DFT results

tetragonal NiPt6Al in P4/mmm, No. 123 by DFT-r2SCAN → largest atomic moment 1.01 μB, magnetisation 0.19 T, size of the spin polarisation at Fermi level 35 %, lead of parallel spins over the best other order 15 meV per magnetic atom
Cu2TiSi4O12 in C2/m by r2SCAN+U+rVV10 → largest atomic moment 0.69 μB, magnetisation 0.00 T, lead of parallel spins over the best other order -1 meV per magnetic atom
rhombohedral Y2ZnSbBr in R-3m, No. 166 by DFT-r2SCAN (remark: the magnetic order is undecided) → largest atomic moment 0.06 μB, magnetisation 0.02 T, size of the spin polarisation at Fermi level 23 %
trigonal Co31Pt9Cu6Ge2 in P3m1, No. 156 by DFT-r2SCAN (remark: the magnetic order is undecided) → largest atomic moment 2.05 μB, magnetisation 1.22 T, size of the spin polarisation at Fermi level 41 %, lead of parallel spins over the best other order 1 meV per magnetic atom
hexagonal Co4Zn3Ga7 in P6_3/mmc, No. 194 by r2SCAN+rVV10 (remark: the magnetic order is undecided) → largest atomic moment 0.65 μB, magnetisation 0.00 T, size of the spin polarisation at Fermi level 0.00 %, lead of parallel spins over the best other order -1 meV per magnetic atom
triclinic TcSn15Ge31Si16O in P1, No. 1 by HSEsol (remark: the magnetic order is undecided) → largest atomic moment 2.24 μB, magnetisation 0.02 T
trigonal HfFeOs2Al2 in P-3m1, No. 164 by DFT-r2SCAN → largest atomic moment 2.22 μB, magnetisation 0.00 T, size of the spin polarisation at Fermi level 0.00 %, lead of parallel spins over the best other order -18.5 meV per magnetic atom
Y2Ni2O7 in P-1 by DFT-r2SCAN (remark: the magnetic order is undecided) → largest atomic moment 1.93 μB, magnetisation 0.48 T
triclinic Cu3Ta2O8 in P-1, No. 2 by DFT-PBEsol (remark: the magnetic order is undecided) → largest atomic moment 0.57 μB, magnetisation 0.08 T, lead of parallel spins over the best other order -22 meV per magnetic atom
Co16OsPt15 in P4/mmm by DFT-r2SCAN (remark: the magnetic order is undecided) → largest atomic moment 2.21 μB, magnetisation 1.09 T, size of the spin polarisation at Fermi level 60 %, lead of parallel spins over the best other order 1 meV per magnetic atom
tetragonal Ni3Cu2Pb in P4/nmm, No. 129 by DFT-r2SCAN (remark: the magnetic order is undecided) → largest atomic moment 0.81 μB, magnetisation 0.25 T, size of the spin polarisation at Fermi level 42 %, lead of parallel spins over the best other order 1 meV per magnetic atom
orthorhombic Nb10Co2Pt3 in Pnnm, No. 58 by DFT-r2SCAN → largest atomic moment 1.52 μB, magnetisation 0.00 T, size of the spin polarisation at Fermi level 0.00 %, lead of parallel spins over the best other order -20 meV per magnetic atom
tetragonal Fe2Ni3Al in P4/mmm, No. 123 by DFT-r2SCAN → largest atomic moment 3.02 μB, magnetisation 0.00 T, size of the spin polarisation at Fermi level 0.00 %, lead of parallel spins over the best other order -6 meV per magnetic atom
L10 platinum manganese by DFT-r2SCAN → largest atomic moment 4.04 μB, magnetisation 0.00 T, size of the spin polarisation at Fermi level 0.00 %, lead of parallel spins over the best other order -184.8 meV per magnetic atom [observed: ordered moment = 4.3 μB (powder, for Mn, 295 K, neutron diffraction)]
Lu2Co(SO4)2(TeO3)2 in P-1 by r2SCAN+U (remark: the magnetic order is undecided) → largest atomic moment 2.61 μB, magnetisation 0.12 T, lead of parallel spins over the best other order -1 meV per magnetic atom
monoclinic KBa15Fe8S32 in Cm, No. 8 by r2SCAN+rVV10 → largest atomic moment 3.17 μB, magnetisation 0.00 T, size of the spin polarisation at Fermi level 4 %, lead of parallel spins over the best other order -28 meV per magnetic atom
tetragonal Sr2Gd5Sb3Te4 in I4/mmm, No. 139 by DFT-r2SCAN → largest atomic moment 7.10 μB, magnetisation 0.00 T, size of the spin polarisation at Fermi level 0.00 %, lead of parallel spins over the best other order -20.7 meV per magnetic atom
tetragonal Mn2FeGa3 in P4/mmm, No. 123 by DFT-r2SCAN → largest atomic moment 3.38 μB, magnetisation 0.00 T, size of the spin polarisation at Fermi level 0.00 %, lead of parallel spins over the best other order -68 meV per magnetic atom
tetragonal NaCa5Cr4Si5O20(AsO4) in I-4c2, No. 120 by r2SCAN+U → largest atomic moment 2.43 μB, magnetisation 0.00 T, lead of parallel spins over the best other order -1 meV per magnetic atom
hexagonal MnIr3 in P6_3/mmc, No. 194 by DFT-r2SCAN → largest atomic moment 3.33 μB, magnetisation 0.00 T, size of the spin polarisation at Fermi level 0.00 %, lead of parallel spins over the best other order -98 meV per magnetic atom
triclinic Sr16Zr7SbO32 in P-1, No. 2 by r2SCAN0 → largest atomic moment 0.17 μB, magnetisation 0.01 T
tetragonal Cu3FeS4 in I-42m, No. 121 by r2SCAN+rVV10 → largest atomic moment 3.24 μB, magnetisation 0.25 T, size of the spin polarisation at Fermi level 79 %, lead of parallel spins over the best other order 113 meV per magnetic atom
Mg2MnO4 in P4122 by DFT-r2SCAN → largest atomic moment 2.50 μB, magnetisation 0.00 T, lead of parallel spins over the best other order -1 meV per magnetic atom
rhombohedral Cu7NiO4 in R-3m, No. 166 by DFT-r2SCAN → largest atomic moment 0.64 μB, magnetisation 0.08 T, lead of parallel spins over the best other order 1 meV per magnetic atom